First-principles data

* AlGa3P4 (space group Cm, no. 8), (010)-plane biaxial strain: +1%: GFN1-xTB (tight binding) volume per atom 22.5 A^3/atom
* AlGaIn2O6 (space group R3, no. 146), P = 10 GPa: DFT-r2SCAN volume per atom 10.1 A^3/atom
* Ni4PtFeMn2 (space group Pmm2, no. 25), (010)-plane biaxial strain: +1.5%: DFT-PBEsol volume per atom 11.6 A^3/atom
* Nb3TaN4 (space group R-3m, no. 166), P = 4 GPa: SevenNet-l3i5 (machine-learned potential) volume per atom 10.8 A^3/atom
* A15 PtCr3, input geometry: Pm-3n: PET-OMat-S (machine-learned potential) volume per atom 13.5 A^3/atom [lab value: volume 13.03 Å³/atom (diffraction)]
* layered perovskite Sr2RuO4 (space group I4/mmm): CHGNet 0.3.0 (machine-learned potential) volume per atom 14.1 A^3/atom [lab value: volume 13.55 Å³/atom (100 K, diffraction)]
* InGaAl2AsSb3 (space group Pm), -1% uniaxial strain along [010]: MACE-MPA-0 (machine-learned potential) volume per atom 29.5 A^3/atom
* SnO2 (stannic oxide) (space group P6222, no. 180): DFT-r2SCAN volume per atom 22.7 A^3/atom [lab value: SnO2 (P42/mnm): volume 11.92 Å³/atom (diffraction)]
* Si4C3Ge (space group Pm), -1% biaxial strain in the (001) plane: DFT-PBEsol volume per atom 12.3 A^3/atom
* W2GaCuO8 (space group P2, no. 3), uniaxial strain ε = -1% along [100]: PET-OMat-S (machine-learned potential) volume per atom 11.2 A^3/atom
* BaCdFeH6 (space group F-43m): DFT-PBEsol volume per atom 10.6 A^3/atom
* HfTiGe2O8 (space group I-4): MACE-MPA-0+D3(BJ) (machine-learned potential) volume per atom 10.0 A^3/atom
* SrS2 (strontium disulfide) (space group I4/mmm, no. 139): PET-MAD-S 1.6 (machine-learned potential) volume per atom 26.0 A^3/atom
* Ti4C3N (space group R-3m), -2% biaxial strain in the (0001) plane: GFN1-xTB (tight binding) volume per atom 9.4 A^3/atom
* cubic perovskite strontium titanium oxide: PET-MAD-S 1.6+D3(BJ) (machine-learned potential) volume per atom 11.8 A^3/atom [lab value: volume 11.91 Å³/atom (diffraction)]
* TiSnBa2O6 (space group Fm-3m, no. 225): DFT-PBE volume per atom 13.8 A^3/atom
* AlCu (space group Pm-3m): DFT-PBE volume per atom 13.4 A^3/atom [lab value: AlCu (C2/m): volume 14.03 Å³/atom (diffraction)]
* GaAl7P8 (space group R3m), -1% biaxial strain in the (11-20) plane: DFT-PBEsol volume per atom 20.2 A^3/atom
* NbMoCu6 (space group P-6m2), at 8 GPa: DFT-PBEsol volume per atom 12.3 A^3/atom
* TaVC2 (space group R-3m, no. 166), (10-10)-plane biaxial strain: +2%: PET-OMAD-S (machine-learned potential) volume per atom 10.1 A^3/atom
* B2 MgAu, uniaxial strain ε = +3.6% along [001]: DFT-PBE volume per atom 18.1 A^3/atom [lab value: unstrained MgAu (Pm-3m): volume 17.31 Å³/atom (diffraction)]
* SrMg (space group Pm-3m): PET-MAD-S 1.6 (machine-learned potential) volume per atom 37.5 A^3/atom
* NbHfSi2C4 (space group P3m1, no. 156): optB88-vdW volume per atom 13.0 A^3/atom
* Ga4PN3 (space group P-43m), -1% biaxial strain in the (111) plane: PET-OMAD-S (machine-learned potential) volume per atom 13.1 A^3/atom